{"formula": "Au₃Hg₄", "sg": "I4/mmm, no. 139", "xc": "PET-OMat-S (machine-learned potential)", "remark": "without LO-TO splitting", "highest-frequency Γ mode without LO–TO splitting [cm⁻¹]": 120}
{"formula": "Mn2RuPd6", "sg": "Fmmm", "xc": "SevenNet-0 (machine-learned potential)", "remark": "without LO-TO splitting", "highest-frequency Γ mode without LO–TO splitting [cm⁻¹]": 200}
{"formula": "CoPt₃", "sg": "I4/mmm, no. 139", "xc": "PET-OMat-S (machine-learned potential)", "remark": "without LO-TO splitting", "highest-frequency Γ mode without LO–TO splitting [cm⁻¹]": 186}
{"formula": "Mo₃Ru₄Zn", "sg": "R3̄m, no. 166", "xc": "DFT (PBEsol)", "remark": "without LO-TO splitting", "highest-frequency Γ mode without LO–TO splitting [cm⁻¹]": 257}
{"formula": "Al2NbW5", "sg": "Cmmm", "xc": "DFT (PBEsol)", "remark": "without LO-TO splitting", "highest-frequency Γ mode without LO–TO splitting [cm⁻¹]": 347}
{"formula": "Ru₂VO₆", "sg": "Cmmm, no. 65", "xc": "DFT (PBEsol)", "remark": "without LO-TO splitting", "highest-frequency Γ mode without LO–TO splitting [cm⁻¹]": 778}
{"formula": "rock-salt VN", "xc": "GFN1-xTB (tight binding)", "remark": "without LO-TO splitting", "highest-frequency Γ mode without LO–TO splitting [cm⁻¹]": 350}
{"formula": "Co₂Ni₃Al₃", "sg": "P4/mmm, no. 123", "xc": "DFT (PBEsol)", "remark": "without LO-TO splitting", "highest-frequency Γ mode without LO–TO splitting [cm⁻¹]": 353}
{"formula": "C6H10N22O4", "sg": "P-1", "xc": "HSE06+D3(BJ)", "remark": "without LO-TO splitting", "highest-frequency Γ mode without LO–TO splitting [cm⁻¹]": 3638, "experimental value": "highest zone-centre phonon = 3417 cm⁻¹ (infrared)"}
{"formula": "MnIr2Sn4", "sg": "R-3m", "xc": "DFT (PBEsol)", "remark": "not the ground state; without LO-TO splitting", "highest-frequency Γ mode without LO–TO splitting [cm⁻¹]": 173}
{"formula": "CaCoGe", "sg": "P4/nmm, no. 129", "xc": "DFT (PBEsol)", "remark": "without LO-TO splitting", "highest-frequency Γ mode without LO–TO splitting [cm⁻¹]": 274}
{"formula": "CrCo₂", "sg": "Cmcm, no. 63", "xc": "DFT (PBEsol)", "remark": "without LO-TO splitting", "highest-frequency Γ mode without LO–TO splitting [cm⁻¹]": 318}
{"formula": "Sn₇Ge₅Pb₂", "sg": "Cm, no. 8", "xc": "PET-MAD-S 1.6 (machine-learned potential)", "remark": "without LO-TO splitting", "highest-frequency Γ mode without LO–TO splitting [cm⁻¹]": 241}
{"formula": "Ta4W5", "sg": "P-3m1", "xc": "EAM (force field)", "remark": "without LO-TO splitting", "highest-frequency Γ mode without LO–TO splitting [cm⁻¹]": 187}
{"formula": "CaAuZn₂Ge", "sg": "I4mm, no. 107", "xc": "hybrid DFT (HSE06)", "remark": "without LO-TO splitting", "highest-frequency Γ mode without LO–TO splitting [cm⁻¹]": 217}
{"formula": "BaCo₂Ge", "sg": "P6₃/mmc, no. 194", "xc": "SevenNet-l3i5 (machine-learned potential)", "remark": "without LO-TO splitting", "highest-frequency Γ mode without LO–TO splitting [cm⁻¹]": 296}
{"formula": "HgMgS₂", "sg": "R3m, no. 160", "xc": "DFT (PBEsol)", "remark": "without LO-TO splitting", "highest-frequency Γ mode without LO–TO splitting [cm⁻¹]": 329}
{"formula": "Pb3Zn4Te7", "sg": "Cm", "xc": "DFT (PBEsol)", "remark": "without LO-TO splitting", "highest-frequency Γ mode without LO–TO splitting [cm⁻¹]": 190}
{"formula": "Cu3AgZn2Si2S8", "sg": "C2", "xc": "PET-OMAD-S (machine-learned potential)", "remark": "without LO-TO splitting", "highest-frequency Γ mode without LO–TO splitting [cm⁻¹]": 506}
{"formula": "Ru5Ir2Ni", "sg": "R-3m", "xc": "MACE-MPA-0 (machine-learned potential)", "remark": "without LO-TO splitting", "highest-frequency Γ mode without LO–TO splitting [cm⁻¹]": 332}
{"formula": "Ca₂Zn₂GeSn", "sg": "P6̄m2, no. 187", "xc": "DFT (r2SCAN)", "remark": "without LO-TO splitting", "highest-frequency Γ mode without LO–TO splitting [cm⁻¹]": 234}
{"formula": "Ba₂Ag₂SnSe₄S", "sg": "Cm, no. 8", "xc": "PET-OMAD-S (machine-learned potential)", "remark": "without LO-TO splitting", "highest-frequency Γ mode without LO–TO splitting [cm⁻¹]": 208}
{"formula": "CoAgCu2Al6", "sg": "P3m1", "xc": "EAM (force field)", "remark": "without LO-TO splitting", "highest-frequency Γ mode without LO–TO splitting [cm⁻¹]": 312}
{"formula": "Y₃PdNiCuAl₃", "sg": "P6̄, no. 174", "xc": "hybrid DFT (HSE06)", "remark": "without LO-TO splitting", "highest-frequency Γ mode without LO–TO splitting [cm⁻¹]": 297}